Calculated properties

With r²SCAN, we obtain for Ba₅GaBi₂ (#140) a magnetization M of 0.0 μB per atom. With PBEsol, we obtain for La3AlO (Pm-3m) a magnetization M of 0.0 μB per atom. Calculations on KCaSb (#216) with r²SCAN yield a V/N of 39 Å³/atom. Calculations on KYTiS4 (Pmma) with r2SCAN+rVV10 yield a magnetization M of 0.0 μB per atom. With r2SCAN+U+rVV10, we obtain for Rb₂NiFeCl₆ (#123) a formation enthalpy of -1.6 eV per atom. With r²SCAN, we obtain for Sc3PtAu3Al2 (Amm2) (no spin) a V/N of 18 Å³/atom. With r2SCAN+rVV10, we obtain for NaNbS₃ (#148) a V/N of 22 Å³/atom. With r2SCAN+rVV10, we obtain for InTaSe₂ (#187) a magnetization M of 0.0 μB per atom. Calculations on NaLi₄NbO₅ (#2) with r²SCAN yield a specific capacity for lithium removal in the first oxidation step of 80 mAh/g and a Li capacity of the first reduction step of 360 mAh/g. Calculations on Ni₂GaAl (#225) (compare: mixture) with RPBE yield a V_0 (RPBE) of 12.56 Å³/atom and a RPBE formation energy of -0.484 eV per atom. With r2SCAN+rVV10, we obtain for RbNi(SeH)Se (P21/m) a formation enthalpy of -0.6 eV per atom. With r2SCAN+U, we obtain for SmCrO₄ (#141) (remark: 4f levels left out) a calculated minimum vertical gap between the valence and conduction bands of 0.59 eV. With PBE, we obtain for Co₃Cl (#139) a formation enthalpy of -0.1 eV per atom. Calculations on MgCrO₄ (#82) with r2SCAN+U yield a V/N of 23 Å³/atom. Measurements on MgCrO4 (Cmcm) find a volume of 11.78 Å³/atom (diffraction). With PBE, we obtain for Rb₂Pt₃Se₄ (#69) a density of 6.76 g/cm^3, an energy relative to competing phases of -2 meV per atom and a cohesive energy of the solid of 3.87 eV per atom. Calculations on cubic CsSnBr3 (Pm-3m) with HSE06 yield a calculated minimum vertical gap between the valence and conduction bands of 0.86 eV. With r²SCAN, we obtain for body-centered cubic Hg a calculated energy gap of 0.0 eV. Measurements on Hg (solid, R-3m) find a band gap of 0 eV (a metal, no gap). With PBE, we obtain for Li₄OsO₆ (#12) a density of 4.83 g/cm^3, an energy relative to competing phases of 9 meV per atom and a cohesive energy of the solid of 4.64 eV per atom. Calculations on Zr₅Sn₃C (#193) with PBE yield a density of 7.47 g/cm^3, an energy relative to competing phases of -13 meV per atom, a cohesive energy of the solid of 6.06 eV per atom and a DOS at E_F of 0.71 per eV per atom. Calculations on Na₅Mn₅P₄N (#85) with r²SCAN yield a formation enthalpy of -0.6 eV per atom. With HSE06, we obtain for Na2Zn4O5 (C2/m) a calculated minimum vertical gap between the valence and conduction bands of 2.54 eV. With r²SCAN, we obtain for Pb₃WO₅I₂ (#63) a calculated energy gap of 2.4 eV. With r²SCAN, we obtain for LuCu₃S₃ (#148) a density of 6.46 g/cm^3 and a cohesive energy of the solid of 4.53 eV per atom. As measured, LuCu3S3 (trigonal, P-3) has a density of 6.4 g/cm³ (X-ray density). With PBE, we obtain for TlBS₂ (#15) (spin-unpolarized) a formation enthalpy of -0.4 eV per atom. Calculations on Li₄La₃Ge₄ (#71) with r2SCAN+rVV10 yield a magnetization M of 0.0 μB per atom. With Slack's formula on r2SCAN's elastic constants, we obtain for LiAlO2 (P63mc) a Slack-model lattice thermal conductivity κ_L at 300 K of 4.9 W/m·K. When LiAlO2 (P41212) is measured, the thermal conductivity is 13.5 W/(m K) (300 K, experimental value quoted from Ortiz et al.). Calculations on SrFe₂O₄ (#40) with r2SCAN+U yield a formation enthalpy of -2.1 eV per atom. Calculations on InNb2CTe2 (P-3m1) with r²SCAN yield a shear modulus μ of 24 GPa and an E-modulus of 62 GPa. With a learned potential, which relaxed it where DFT didn't, we obtain for SmAg₂Sn₂ (#129) a MLIP-optimized volume of 23.27 Å³/atom, a MLIP formation energy of the MLIP-relaxed structure of -0.389 eV per atom and a MLIP E_hull (MLIP-relaxed structure) of 70 meV per atom. With r²SCAN, we obtain for V₃BC (#11) a B_0 of 254 GPa. Calculations on La₃Al (#62) with PBE yield a formation enthalpy of -0.1 eV per atom. Calculations on Li₃Ni₂RuO₆ (#5) with r2SCAN+U yield a calculated minimum vertical gap between the valence and conduction bands of 1.15 eV.